DFT results

Compound	Symmetry	Case	Functional	Remark	Result	measured
rhombohedral silver gold cadmium antimonide (AgAuCd2Sb2)	R3m, #160	-	DFT-PBE	-	volume per atom 24.8 A^3/atom	-
hexagonal Co-Al compound CoAl7	P-6m2, #187	Co-site Ni (Ni_Co), 1 out of 4	DFT-PBEsol	-	a-axis lattice constant 2.821 Å; unit-cell edge length c 17.57 Å; mean dopant-site bond length (CN = 6) 2.434 Å; volume change per atom 0.194 %	-
ZnGeSb2	P-4m2	sheet, 2 layers	rev-vdW-DF2	-	cleavage energy E_cl 0.60 J/m²	-
rhombohedral GST-124	-	neutral Sb-on-Te antisite (Sb_Te) (next to 3 Ge and 3 Te), 28-atom simulation cell, with respect to the elemental phases	optB88-vdW	-	E_f 0.39 eV	-
cubic Pb4Se3S	Pm-3m, #221	-	DFT-PBEsol	-	mass per unit volume 8.204 g/cm³; average nearest-neighbor distance ⟨d_NN⟩ 3.028 Å; a-axis lattice constant 6.057 Å; average bond length from S to its 6 closest atoms 3.028 Å; average bond length from Se to its 6 closest atoms 3.028 Å	-
tetragonal indium aluminum antimonide (In2AlSb3)	I-4m2, #119	(100) surface plane, 4.5 Å thick film	DFT-HSE06	-	electron affinity (EA) 3.55 eV	-
orthorhombic WGeSi	Amm2, #38	neutral Si-on-Ge antisite (Si_Ge) (next to 2 Ge, 3 Si and 5 W), simulation box of 24 atoms	DFT-PBEsol	-	average outward breathing displacement of the defect's nearest neighbours -0.021 Å; largest displacement of a host atom 0.027 Å	-
monoclinic manganese selenophosphate	C2/m, #12	nanosheet, 1 layer thick	rVV10	not the ground state	cleavage energy E_cl 0.33 J/m²	-
orthorhombic indium gallium phosphide (In3GaP4)	Amm2, #38	Ga-site Fe (Fe_Ga), 1 out of 4	DFT-r2SCAN	-	computed largest E_g near the Fermi energy 0.235 eV; computed energy gap between occupied and unoccupied states 0.235 eV	In0.75Ga0.25P (P63mc): band gap = 1.6 eV (nanostructure, 10 K, photoluminescence assigned to band-to-band emission)
orthorhombic tungsten molybdenum chromium carbide (W2MoCrC4)	Pmm2, #25	-	SevenNet-0 (machine-learned potential)	-	isotropic shear modulus μ (Hill approximation) 107.4 GPa; aggregate Young's modulus Y (VRH) 289.5 GPa; Hill-averaged Poisson ratio 0.348	-
orthorhombic Ti-Ni-Al compound TiNiAl4	Amm2, #38	-	PET-OMat-S (machine-learned potential)	-	volume per atom 14.7 A^3/atom	-
rhombohedral molybdic oxide	R-3m, #166	-	DFT-PBEsol	-	volume per atom 13.6 A^3/atom	MoO3 (Pnma): volume = 12.68 Å³/atom (diffraction)
trigonal SiSn	P3m1, #156	-	DFT-PBEsol	-	a-axis lattice constant 4.200 Å; unit-cell edge length c 10.51 Å	-
hexagonal Ni2AsI	P-6m2, #187	(11-20) surface plane, 5.6 Å thick film	DFT (LDA)	-	workfunction 4.37 eV	-
TiAl	P4/nmm	(100) surface, 9.8 Å film	DFT (LDA)	-	workfunction 3.70 eV	-
TaNb3	Fm-3m	(110) surface, 11.7 Å film	WC+SOC	-	mean density of states in a window of roughly ±0.2 eV centred on E_F 1.450 states/eV per atom	-
rock-salt magnesium selenide	-	-	HSE06@PBE	-	computed direct band gap 3.540 eV	MgSe (zinc blende, F-43m): band gap = 4.05 eV (300 K)
monoclinic Sn2SSe3	Pm, #6	nanosheet, 1 layer thick	rev-vdW-DF2	-	cleavage energy E_cl 0.32 J/m²	-
vacancy-ordered double perovskite potassium bromoplatinate	-	-	revTPSS	-	computed largest E_g near the Fermi energy 1.015 eV; computed energy gap between occupied and unoccupied states 1.015 eV	-
m-hafnium dioxide	-	-	DFT-PBE	doubtful: it includes the strain energy of another functional's geometry	ΔH_f -3.57 eV per atom	formation enthalpy = -1144.7 kJ/mol, or -3.9547 eV/atom (monoclinic, 298 K)
monoclinic zirconium tin sulfide (ZrSnS4)	P2/m, #10	-	PET-MAD-S 1.6+D3(BJ) (machine-learned potential)	without LO-TO splitting	highest-frequency Γ mode without LO–TO splitting 346 1/cm	-
rhombohedral Zn2STe	R3m, #160	-	DFT (LDA)	-	computed energy gap between occupied and unoccupied states 0.122 eV; computed largest E_g near the Fermi energy 0.294 eV	ZnS0.5Te0.5 (alloy): band gap = 2.36 eV
rhombohedral InGa6As2Sb5	R3m, #160	neutral As-on-Sb antisite (As_Sb) (site 2 of 5), simulation box of 42 atoms	DFT-r2SCAN	-	mean density of states in a window of roughly ±0.4 eV centred on E_F 0.041 states/eV per atom	-
tetragonal calcium nickel germanide (CaNi2Ge2)	I4/mmm, #139	(100) surface plane, 8.1 Å thick film	DFT-PBEsol	-	average nearest-neighbor distance ⟨d_NN⟩ 2.434 Å; slab thickness between the outermost nuclei 6.466 Å; minimum nearest-neighbour distance 2.288 Å	-
SrCdF4	R-3m	-	DFT (LDA)	-	computed direct band gap 4.370 eV	-
B2 HfCo	Pm-3m	(110) surface, 11.1 Å film	DFT-PBEsol	-	E_surf 1.83 J/m²	-
monoclinic scandium aluminum nitride (Sc3AlN4)	C2/m, #12	(010) surface plane, 7.7 Å thick film	DFT-PBEsol	-	E_vac − E_VBM 3.50 eV	-
cubic Mn-Co compound MnCo3	Pm-3m, #221	(111) surface plane, 7.9 Å thick film	optB86b-vdW	doubtful	workfunction 5.38 eV	-
Zr3S2Se4	P-3m1	neutral Zr vacancy (next to 6 Se), 36-atom cell	DFT (LDA)	-	computed energy gap between occupied and unoccupied states 0.000 eV	-
rhombohedral HfSSe	R3m, #160	nanosheet, 2-layer	PBE+D3(BJ)	-	computed direct band gap 1.025 eV	-
hcp metallic silver	-	(10-10) surface plane, 9.9 Å thick film	revPBE	-	E_surf 0.75 J/m²	Ag (Fm-3m): mean surface energy = 1.14 J/m² (crystal-vapor)
monoclinic magnesium copper tin selenide (MgCu2SnSe4)	C2/m, #12	-	DFT-PBE	-	mean density of states in a window of roughly ±0.2 eV centred on E_F 0.408 states/eV per atom	-